First-principles data

compound & space group & system & functional & remark & result & measured \\
\hline
Zn$_4$BeSe$_5$ & I$\bar{4}$m2, No. 119 & - & r²SCAN & without LO-TO splitting & highest Γ-point phonon frequency 505 cm⁻¹ & - \\
V6IrAl & Pm-3 & - & HSE06 & - & theoretical bandgap 0.00 eV & - \\
GaAu$_2$Sr & R$\bar{3}$m, No. 166 & - & PET-OMAD-S (machine-learned potential) & - & minimum optical phonon frequency ω$_{min}$ at the Γ point (imaginary modes negative) 73.98 cm⁻¹ & - \\
ScYRb$_2$Se$_2$S$_2$ & P2/m, No. 10 & - & SevenNet-0 (machine-learned potential) & - & Hill-averaged shear modulus G$_H$ 21.85 GPa; E$_{VRH}$ 55.52 GPa; highest phonon frequency at q = 0 for the cell used in the calculation 242.7 cm⁻¹; mixing energy relative to Rb$_2$YScSe$_4$ and Rb$_2$YScS$_4$ in the P2/m structure 5.298 meV per atom; Voigt-Reuss-Hill Poisson ratio ν$_{VRH}$ 0.271; polycrystalline longitudinal elastic wave velocity v$_l$ 4.230 km s⁻¹ & - \\
Ba2AuAs & Fm-3m & - & r²SCAN & - & formation enthalpy -1.15 eV/atom & - \\
MgNb2O6 & Amm2 & - & r²SCAN & without LO-TO splitting & highest Γ-point phonon frequency 981 cm⁻¹ & MgNb2O6 (Pbcn): highest zone-centre phonon = 906.8 cm⁻¹ (powder, doped, Raman) \\
Fe$_4$LaCa$_3$C$_4$ & I4mm, No. 107 & (100)-plane biaxial strain: -0.5% & r²SCAN & - & near-Fermi-level density of states (DOS, window half-width ≈ 0.4 eV) 0.719 states/eV per atom; strain energy 0.521 meV per atom; half-trace of the in-plane stress tensor (compression negative) -0.922 GPa & - \\
Rh3Si & P4/mmm & - & r2SCAN+SOC & - & net spin moment 0.43 μB/atom & - \\
CdAlInS4 & I-4 & - & WC & - & CBM effective mass 0.27 m0 & - \\
CsCl-type caesium auride & Pm$\bar{3}$m, No. 221 & - & sX-LDA & - & theoretical bandgap 0.58 eV & optical gap = 2.6 eV (CsCl type, 298 K) \\
MoPb$_3$O$_6$ & R$\bar{3}$, No. 148 & - & HSE12s & without LO-TO splitting & highest Γ-point phonon frequency 776 cm⁻¹ & - \\
Pd$_2$Ge & P4/nmm, No. 129 & - & r²SCAN & - & near-Fermi-level density of states (DOS, window half-width ≈ 0.4 eV) 0.198 states/eV per atom; highest phonon frequency at q = 0 for the cell used in the calculation 277.4 cm⁻¹ & - \\
EuMg$_2$As$_2$ & P$\bar{3}$m1, No. 164 & (0001)-plane biaxial strain: -1.5% & LDA & - & net spin moment 1.39 μB/atom & - \\
ordered Ge$_{0.375}$Si$_{0.625}$ & I$\bar{4}$2m, No. 121 & - & GW (G0W0 from r2SCAN) & - & theoretical bandgap 1.05 eV & - \\
anatase hafnium(IV) oxide & - & at 6 gigapascals & optB88-vdW & without LO-TO splitting & highest Γ-point phonon frequency 680 cm⁻¹ & HfO2 (P21/c) at ambient pressure: highest zone-centre phonon = 773 cm⁻¹ (Raman scattering) \\
TiCsO$_6$Cl & P312, No. 149 & - & r²SCAN & - & static ε$_r$ 12.4 & - \\
PbSn2ZnSe3S & Cm & - & r²SCAN & - & static ε$_r$ 22.0 & - \\
ordered Sr$_{0.5}$Ca$_{0.5}$O & R$\bar{3}$m, No. 166 & (11$\bar{2}$0)-plane biaxial strain: -1.5% & r²SCAN & without LO-TO splitting & highest Γ-point phonon frequency 467 cm⁻¹ & - \\
Ga$_3$CuP$_2$Se$_2$ & P$\bar{4}$m2, No. 115 & - & PBEsol & - & bulk modulus K 78 GPa & - \\
ZnAgYCa & F$\bar{4}$3m, No. 216 & - & r2SCAN+rVV10 & doubtful & average electron speed at the Fermi level 5.072 10⁵ m/s & - \\
Pt$_5$CdP & P4/mmm, No. 123 & - & LDA+SOC & - & near-Fermi-level density of states (DOS, window half-width ≈ 0.2 eV) 0.471 states/eV per atom & - \\
Ir$_3$CuY$_4$ & Im$\bar{3}$m, No. 229 & - & optB88-vdW & - & theoretical bandgap 0.00 eV & - \\
ordered Mg$_{0.5}$Zn$_{0.5}$ThN$_2$ & Pmm2, No. 25 & - & rVV10+SOC & - & directional harmonic mean hole mass ⟨1/m$_h$*⟩⁻¹ 1.435 m0; Hill-averaged shear modulus G$_H$ 47.63 GPa; E$_{VRH}$ 123.6 GPa; highest phonon frequency at q = 0 for the cell used in the calculation 566.8 cm⁻¹; mixing energy relative to MgThN$_2$ and ZnThN$_2$ in the Pmmn structure -9.437 meV per atom; Voigt-Reuss-Hill Poisson ratio ν$_{VRH}$ 0.297 & - \\
ordered Cd$_{0.25}$Zn$_{0.75}$O & R3m, No. 160 & - & PET-OMat-S (machine-learned potential) & - & atomic volume 13.4 Å³/atom & - \\
MnZr$_3$O & Pm$\bar{3}$m, No. 221 & - & AM05+SOC & - & theoretical bandgap 0.00 eV & - \\
Rh$_2$LaB$_2$P & I4/mmm, No. 139 & - & MACE-MPA-0 (machine-learned potential) & - & formation enthalpy -0.69 eV/atom & - \\
AlRhRuTi & P4mm, No. 99 & - & OFR2 & - & formation enthalpy -0.92 eV/atom & - \\
Al$_2$InN$_3$ & P3m1, No. 156 & - & LDA & - & theoretical lowest direct bandgap 1.091 eV & - \\
InAlMo2O8 & P-3m1 & +1% biaxial strain in the (0001) plane & TPSS & - & strain energy 1.404 meV per atom; half-trace of the in-plane stress tensor (compression negative) 1.567 GPa & - \\
Pd$_2$CsH & Fd$\bar{3}$m, No. 227 & - & mBEEF & - & theoretical lowest direct bandgap 1.282 eV & - \\
Al$_3$Ag$_2$La & P6/mmm, No. 191 & - & r2SCAN+rVV10 & - & theoretical bandgap 0.00 eV & - \\
KRbMg3GeP4 & P2 & - & optB88-vdW & - & theoretical lowest direct bandgap 1.220 eV & - \\